Simulation summary

| Formula | Symmetry | Case | Theory | Volume [Å³ per atom] | experiment |
|---|---|---|---|---|---|
| PtPdZn2 | Pmmm | +1% biaxial strain in the (001) plane | PBEsol | 14 | - |
| fluorite-type LuH2 | Fm-3m | -0.75% biaxial strain in the (110) plane | LDA | 10 | unstrained LuH2 (Fm-3m): volume 10.62 Å³/atom (diffraction) |
| NaLiS2 | P3m1 | +1% biaxial strain in the (0001) plane | PBEsol+D3 | 19 | - |
| ZnSnN2 | P-4m2 | - | PET-OMat-S+D3(BJ) (machine-learned potential) | 14 | - |
| CoSbH3 | Cmcm | - | LDA | 10 | - |
| Sr2IrO4 | I4/mmm | - | PET-MAD-S 1.6 (machine-learned potential) | 14 | Sr2IrO4 (I41/acd): volume 13.89 Å³/atom (diffraction) |
| Mg6Sb3As | R-3m | - | TPSS | 28 | - |
| GaAlAsSb | P3m1 | +0.8% uniaxial strain along [0001] | LDA | 25 | - |
| Zr2GeO6 | P-3m1 | - | r2SCAN | 10 | - |
| KNbO3 | C2/m | - | PET-OMat-S+D3(BJ) (machine-learned potential) | 16 | KNbO3 (P4mm): volume 12.98 Å³/atom (diffraction) |
| Pb4C3Ge | P3m1 | - | rev-vdW-DF2 | 22 | - |
| SnGeSi4 | P3m1 | -1.5% uniaxial strain along [1-100] | LDA | 22 | - |
| NbCu | P-6m2 | - | PBEsol | 15 | - |
| AlTaO4 | I41md | +1.5% biaxial strain in the (001) plane | PBE | 11 | unstrained AlTaO4 (C2/m): volume 11.73 Å³/atom (diffraction) |
| Ca2PbSnF8 | P4mm | - | SevenNet-l3i5+D3(BJ) (machine-learned potential) | 15 | - |
| VCuCl2F | C2/m | at 3 GPa | BLYP | 18 | - |